## stishovite (SiO2) (space group P42/mnm), neutral Si vacancy, 24-atom cell
PBE results
remark: doubtful: the moment doesn't fit the electron count, so bands are partly filled on this k-mesh
total magnetic moment per cell: 3.52 μ_B
largest local magnetic moment (spin contribution): 0.522 μ_B

## ZnFe₂HfO₆ (space group R3, rhombohedral)
RPBE results
largest local magnetic moment (spin contribution): 3.862 μ_B

## Hf₄CN (space group Cmmm, orthorhombic), (100) surface, 15.2-Å-thick slab
PBE results
electron work function: 3.58 eV

## CdCu2 (space group I4/mmm), (110) surface, 8.7 Å film
PBE results
computed band gap: 0.00 eV

## FeCoB₂ (space group Amm2, orthorhombic), (010) surface, 4.3-Å-thick slab
PBE results
net magnetization: 0.53 μB/atom

## CaFCl (space group P63/mmc), (11-20) surface, 5.9 Å film
PBE results
ionization potential: 6.70 eV

## Ge₂N₂O (space group Cmc2₁, orthorhombic), (010) surface, 8.7-Å-thick slab
PBE+D3 results
conduction band minimum below the vacuum level: 4.78 eV

## PtSSe (space group P-3m1)
rVV10 results
electronic DOS in a window of about ±0.4 eV centered on the Fermi energy: 0.195 states/eV per atom

## IrO2 (space group Pa-3), Al substituting for Ir, 25% Al
r²SCAN results
remark: doubtful
ΔV/V (per-atom volumes): -3.686 %

## Ba₄Zr₃SnO₁₂ (space group P4/mmm, tetragonal), neutral zirconium vacancy (VZr) (site 1 of 2), supercell size: 40 atoms, reference: pure elements
MACE-MPA-0 (machine-learned potential) results
formation enthalpy: 15.05 eV

## Zn₅S₄Se (space group R3m, rhombohedral)
PBEsol results
V/N: 19.9 Å^3/atom

## HfVO₄ (space group Cmmm, orthorhombic), (010) surface, 6.7-Å-thick slab
PBE results
computed band gap: 0.00 eV

## FeNiAs₄ (space group R-3m, rhombohedral)
LDA results
electronic DOS in a window of about ±0.4 eV centered on the Fermi energy: 0.584 states/eV per atom

## K₅Cl₄I (space group C2/m, monoclinic), neutral chlorine vacancy (VCl) (site 1 of 2), cell size N_atoms = 30
r²SCAN results
average nearest-neighbor outward relaxation at the defect site: 0.040 Å
largest host-atom relaxation distance: 0.042 Å

## Y₃Si₂F (space group P-4m2, tetragonal), neutral yttrium vacancy (VY) (16-fold site), supercell size: 24 atoms, reference: pure elements
SevenNet-0 (machine-learned potential) results
formation enthalpy: 2.46 eV

## BiSbTe₃ (space group C2/m, monoclinic)
LDA results
remark: doubtful: the gap is so narrow that the bands may be crossed or inverted
computed band gap: 0.04 eV

## Cs₂PdC₂ (space group P-3m1, trigonal)
PBE results
computed smallest direct gap: 1.739 eV

## Sc₃AlN₄ (space group R-3m, rhombohedral), (11-20) surface, 7.8-Å-thick slab
rev-vdW-DF2 results
ionization potential: 3.59 eV

## YFe3 (space group R-3m)
r²SCAN results
net magnetization: 1.60 μB/atom
experiment: saturation moment per atom = 1.31 μB

## Rb₂SiF₆ (space group Fm-3m, cubic), (110) surface, 12.2-Å-thick slab
PBE results
ionization potential: 7.96 eV

## Pt₃TeS₂Se₃, nanosheet
HSE06 results
remark: doubtful: it includes the strain energy of another functional's geometry
enthalpy of mixing from the two-dimensional end members PtSSe and PtTeSe of the same structure type: -5.029 meV per atom

## ZrGeTe4 (space group Cmc21), sheet, 2 layers
vdW-DF2 results
m_h* (harmonic average over directions): 0.259 mₑ

## Ni₃Fe (space group I4/mmm, tetragonal), (100) surface, 5.3-Å-thick slab
SevenNet-0 (machine-learned potential) results
surface energy σ: 2.05 J/m2

## Mg₂BrCl₃ (space group Cm, monoclinic)
PBE+D3(BJ) results
low-frequency dielectric constant: 5.6